Simulation summary

Formula, Space group, Case, Theory, Remark, Result, expt.
UBiTe, P4/nmm, -, PBEsol+D4, doubtful: it includes the strain energy of another functional's geometry, formation energy from the elements -0.29 eV/atom, -
dibismuth tritelluride, -, "neutral vacant Te site (site 3 of 3) in a sheet, Bi-rich environment, 30 atoms per supercell", BLYP, doubtful: it includes the strain energy of another functional's geometry, energy of formation 0.79 eV, -
(101̄0) trigonal Y₃AsS₂ surface, P3̄m1, 6.8 Å thick film, r²SCAN+rVV10, -, surface energy σ 1.42 J m⁻², -
rhombohedral TaNb₄VN₆, R3, "neutral vanadium antisite on the Ta site, 48-atom supercell", DFT (PBEsol), -, "near-Fermi-level density of states (DOS, window half-width ≈ 0.4 eV) 0.261 states/eV per atom", -
tetragonal Y₂PdAu₃Ga₄, P4̄m2, "neutral vacant Au site (4-fold site), 30-atom supercell", DFT (PBEsol), -, "near-Fermi-level density of states (DOS, window half-width ≈ 0.4 eV) 0.463 states/eV per atom", -
Fe3PtNi2, P4/mmm, "(110) surface, 3.6 Å film", HSEsol, doubtful: it includes the strain energy of another functional's geometry, surface energy σ 2.28 J m⁻², -
(100) tetragonal MnNi₃ surface, I4/mmm, 5.3 Å thick film, DFT (PBEsol), -, surface energy σ 2.66 J m⁻², -
triclinic GaAl₄BP₆, P1, -, WC, -, computed largest energy gap near the Fermi level 1.014 eV; computed energy gap between occupied and unoccupied states 1.014 eV, -
cubic HfTaAl₄, F4̄3m, "Sc at the Hf position, 1 out of 4", MS0, -, "near-Fermi-level density of states (DOS, window half-width ≈ 0.4 eV) 0.400 states/eV per atom", -
(100) monoclinic MgAu₈Ga₂ surface, C2/m, 14.2 Å thick film, DFT (PBEsol), -, average nearest-neighbor distance 2.685 Å; z_max − z_min of the slab's atomic positions 12.67 Å; minimum distance between any two atoms 2.561 Å, -
tetragonal SrFeRhAs₂, I4̄m2, "neutral As antisite on the Fe site, 25-atom supercell", DFT (PBEsol), -, "near-Fermi-level density of states (DOS, window half-width ≈ 0.4 eV) 0.593 states/eV per atom", -
PdNiCu2, R-3m, -, SevenNet-l3i5 (machine-learned potential), -, atomic volume 12.6 Å³ per atom, -
rhombohedral Sc₂PTe₂, R3̄m, "free-standing 2D crystal, thickness of 2 layers", DFT-LDA, -, "near-Fermi-level density of states (DOS, window half-width ≈ 0.2 eV) 0.519 states/eV per atom", -
rock-salt HfN, Fm-3m, -, MACE-MPA-0 (machine-learned potential), -, B_0 283 GPa, bulk modulus = 260 GPa
corundum-type dititanium trioxide, -, "Cd at the Ti position, 1 out of 16", HSE06 hybrid DFT, -, energy of substitution 4.32 eV, -
rhombohedral CaZrP₂, R3m, -, DFT (PBEsol), -, B_0 85 GPa, -
Cu2GeS3, Cm, "Ru substituting for Ge, 1 in 5", DFT (PBEsol), doubtful: it relaxed to a cell whose proportions differ from the given one's by over 8%, "near-Fermi-level density of states (DOS, window half-width ≈ 0.4 eV) 0.208 states/eV per atom", -
(100) tetragonal MgMnPd₆ surface, I4mm, 7.8 Å thick film, DFT (PBEsol), -, "near-Fermi-level density of states (DOS, window half-width ≈ 0.2 eV) 0.908 states/eV per atom; spin polarisation of the electronic states near the Fermi level 3.74 %; largest atomic spin magnetic moment 4.084 Bohr magnetons", -
tetragonal CaSi₃, I4/mmm, "Ti at the Ca position (17-fold site), 1 out of 16", PET-OMAD-S (machine-learned potential), -, energy of substitution 1.25 eV, -
(100) triclinic CrAu₈Ag₂ surface, P1̄, 9.8 Å thick film, r2SCAN meta-GGA, not the ground state, surface energy σ 1.08 J m⁻², -
tetragonal BaNi₄Au₈, I4/mmm, -, HSE12, -, "near-Fermi-level density of states (DOS, window half-width ≈ 0.4 eV) 0.306 states/eV per atom", -
(110) cubic MnNiSn surface, F4̄3m, 10.2 Å thick film, DFT-LDA, doubtful, spin polarisation of the electronic states near the Fermi level 1.55 %, -
(110) monoclinic Ge₃Si surface, P2₁/m, 10.1 Å film with H-terminated surfaces, sX-LDA, -, computed bandgap energy 1.44 eV, -
orthorhombic La₂Pt₃As, Fmmm, -, DFT (PBEsol), -, "near-Fermi-level density of states (DOS, window half-width ≈ 0.4 eV) 0.491 states/eV per atom", -